DFT results

Formula  Symmetry  Case  Theory  Result  measured
ordered Mg0.25Zn0.75O  P3m1, trigonal  under biaxial strain of -2.25% in the (10-10) plane  PBE  lattice constant a 3.333 Å; lattice constant c 20.57 Å; density 4.889 g/cm³; mean distance to the nearest neighbour 1.985 Å; shortest distance from O to its first shell of neighbours 1.972 Å; longest distance from O to its first shell of neighbours 2.005 Å  -
Pd6SiGe2  P3  +1.6% biaxial strain in the (0001) plane  PBE  lattice constant a 6.790 Å; lattice constant c 3.430 Å; density 9.844 g/cm³; mean distance to the nearest neighbour 2.513 Å; shortest distance from Pd to its first shell of neighbours 2.462 Å; longest distance from Pd to its first shell of neighbours 3.320 Å  -
TiPdGe (titanium palladium germanide)  P-62m, hexagonal  under biaxial strain of -1% in the (0001) plane  PBEsol  lattice constant a 6.492 Å; lattice constant c 3.735 Å; density 8.292 g/cm³; mean distance to the nearest neighbour 2.537 Å; shortest distance from Ti to its first shell of neighbours 2.692 Å; longest distance from Ti to its first shell of neighbours 3.004 Å  unstrained TiPdGe (P-62m): a = 6.603, c = 3.7 Å (X-ray diffraction)
CsRb2Cr2F9 (cesium rubidium chromium fluoride)  P63/mmc, hexagonal  -  PBE+U  lattice constant a 6.253 Å; lattice constant c 15.16 Å  -
Co3Ge2 (cobalt germanide)  P-6m2, hexagonal  -1.5% [0001] uniaxial strain  PBEsol  lattice constant a 3.896 Å; lattice constant c 4.731 Å; density 8.601 g/cm³; mean distance to the nearest neighbour 2.291 Å; shortest distance from Co to its first shell of neighbours 2.249 Å; longest distance from Co to its first shell of neighbours 2.557 Å  -
MgSnSTe  P4/mmm, tetragonal  under an applied pressure of 1.5 GPa  PBE  lattice constant a 4.098 Å; lattice constant c 6.035 Å; density 4.959 g/cm³; mean distance to the nearest neighbour 2.898 Å; shortest distance from Mg to its first shell of neighbours 2.898 Å; longest distance from Mg to its first shell of neighbours 3.017 Å  -
VRh3O6 (vanadium rhodium oxide)  Cmmm, orthorhombic  -  PBE+U  lattice constant a 6.969 Å; lattice constant b 9.915 Å; lattice constant c 3.194 Å  -
TaTi4C5 (tantalum titanium carbide)  R-3m, rhombohedral  -  r²SCAN  lattice constant a 3.089 Å; lattice constant c 37.72 Å; density 6.912 g/cm³; mean distance to the nearest neighbour 2.174 Å; shortest distance from Ti to its first shell of neighbours 2.158 Å; longest distance from Ti to its first shell of neighbours 2.199 Å  -
L12 Ti3Au  -  -  PBEsol  lattice constant a 4.019 Å; density 8.713 g/cm³; mean distance to the nearest neighbour 2.842 Å  a = 4.096 Å (L1_2)
ordered Sn0.25Si0.25Ge0.5  I-42d, tetragonal  -  PBEsol  lattice constant a 5.823 Å; lattice constant c 11.55 Å; density 4.950 g/cm³; mean distance to the nearest neighbour 2.463 Å; shortest distance from Sn to its first shell of neighbours 2.634 Å; longest distance from Sn to its first shell of neighbours 2.634 Å  -
W3MoO12  Pmm2  -  PBEsol  lattice constant a 5.302 Å; lattice constant b 10.61 Å; lattice constant c 3.954 Å; density 6.269 g/cm³; mean distance to the nearest neighbour 1.818 Å  -
cubic GeTe  Fm-3m  -  PBE  lattice constant a 6.011 Å; density 6.122 g/cm³; mean distance to the nearest neighbour 3.006 Å  a = 6.01 Å (rocksalt), density 6.14 g/cm³ (halite)
GdIrGe (gadolinium iridium germanide)  Pnma, orthorhombic  -  PBE+U  lattice constant a 6.997 Å; lattice constant b 4.381 Å; lattice constant c 7.611 Å  -
CrV2CGe  Cmcm  -  PBE  lattice constant a 2.923 Å; lattice constant b 10.74 Å; lattice constant c 7.661 Å  -
SiGe  P3m1  -  PBEsol  lattice constant a 3.923 Å; lattice constant c 19.18 Å; density 3.926 g/cm³; mean distance to the nearest neighbour 2.388 Å  -
A-La2O3  -  under biaxial strain of +3% in the (0001) plane  PBEsol  lattice constant a 4.022 Å; lattice constant c 5.797 Å; density 6.663 g/cm³; mean distance to the nearest neighbour 2.439 Å; shortest distance from O to its first shell of neighbours 2.370 Å; longest distance from O to its first shell of neighbours 2.717 Å  unstrained La2O3 (hexagonal, P-3m1): a = 3.938, c = 6.136 Å, density 6.51 g/cm³ (X-ray)
In2Ga3AlP6 (indium gallium aluminum phosphide)  Cm, monoclinic  -  PBEsol  lattice constant a 14.67 Å; lattice constant b 3.934 Å; lattice constant c 9.425 Å; density 4.134 g/cm³; mean distance to the nearest neighbour 2.386 Å; β of the conventional cell 105.8 °  -
intermetallic Fe2Ni  C2/m, monoclinic  -  PBEsol  lattice constant a 12.93 Å; lattice constant b 2.447 Å; lattice constant c 4.339 Å; density 8.688 g/cm³; mean distance to the nearest neighbour 2.447 Å; β of the conventional cell 108.4 °  -
Gd2OTe2  P21/c, monoclinic  -  PBE+U  lattice constant a 9.234 Å; lattice constant b 7.563 Å; lattice constant c 7.616 Å; β of the conventional cell 101.7 °  -
YScTa2O8 (yttrium scandium tantalum oxide)  P2, monoclinic  under biaxial strain of -0.75% in the (010) plane  r²SCAN  lattice constant a 4.936 Å; lattice constant b 5.730 Å; lattice constant c 5.162 Å; density 7.105 g/cm³; mean distance to the nearest neighbour 1.963 Å; shortest distance from O to its first shell of neighbours 1.885 Å  -
monoclinic ZrO2  -  under biaxial strain of +0.75% in the (001) plane  PBE  lattice constant a 5.215 Å; lattice constant b 5.267 Å; lattice constant c 5.333 Å; density 5.674 g/cm³; mean distance to the nearest neighbour 2.100 Å; shortest distance from O to its first shell of neighbours 2.065 Å  ZrO2 (P21/c): a = 5.148, b = 5.203, c = 5.316 Å (on the paper's own axes); unstrained ZrO2 (baddeleyite, P21/c): density 5.89 g/cm³ (specific gravity)
TaNbO5 (tantalum niobium oxide)  Pmn21, orthorhombic  -1.5% [001] uniaxial strain  r²SCAN  lattice constant a 3.860 Å; lattice constant b 3.933 Å; lattice constant c 12.79 Å; density 6.053 g/cm³; mean distance to the nearest neighbour 1.872 Å; shortest distance from O to its first shell of neighbours 1.783 Å  -
LaB2C2  P4/mbm, tetragonal  under biaxial strain of -1% in the (001) plane  PBE  lattice constant a 5.348 Å; lattice constant c 4.001 Å; density 5.357 g/cm³; mean distance to the nearest neighbour 1.783 Å; shortest distance from La to its first shell of neighbours 2.833 Å; longest distance from La to its first shell of neighbours 2.881 Å  unstrained LaB2C2 (P4/mbm): a = 5.402, c = 3.959 Å (diffraction)
K2TaNbO6  P4/mmm  -  r²SCAN  lattice constant a 3.996 Å; lattice constant c 7.993 Å; density 5.829 g/cm³; mean distance to the nearest neighbour 2.162 Å  -